{"formula": "Cd5Se4Te", "sg": "I-4m2", "xc": "revPBE+D3(BJ)", "θD from elastic constants [K]": 157.5}
{"formula": "AlGaIn2O6", "sg": "P-6m2", "xc": "r2SCAN", "θD from elastic constants [K]": 562.5}
{"formula": "TaCsTe3", "sg": "P63/mmc", "xc": "PBEsol", "θD from elastic constants [K]": 125.7}
{"formula": "WC-type MoP", "experiment": "Debye temperature 573 K (hexagonal WC-type, single crystal, calorimetric, specific heat)", "xc": "PBEsol", "θD from elastic constants [K]": 604.1}
{"formula": "ScLiSe2", "sg": "Imma", "xc": "SevenNet-l3i5+D3(BJ) (machine-learned potential)", "θD from elastic constants [K]": 345.3}
{"formula": "Mg2CdZnS4", "sg": "C2/m", "xc": "PBEsol", "θD from elastic constants [K]": 414.7}
{"formula": "AlSc5N6", "sg": "P31m", "xc": "PBE", "θD from elastic constants [K]": 621.5}
{"formula": "InGa3Sb4", "sg": "Amm2", "xc": "PBE", "θD from elastic constants [K]": 225.2}
{"formula": "InAlPAs", "sg": "P3m1", "xc": "PBE+D3", "θD from elastic constants [K]": 323.0}
{"formula": "wurtzite GaAs", "experiment": "GaAs (F-43m): Debye temperature 345 K (calorimetric, low-temperature T^3 limit of the heat capacity)", "xc": "r2SCAN", "θD from elastic constants [K]": 347.9}
{"formula": "PbS", "sg": "P63/mmc", "experiment": "PbS (Fm-3m): Debye temperature 229 K (from elastic constants)", "xc": "MACE-MPA-0 (machine-learned potential)", "θD from elastic constants [K]": 190.5}
{"formula": "ZnCdMg2Te4", "sg": "P3m1", "xc": "BLYP+D3(BJ)", "θD from elastic constants [K]": 171.6}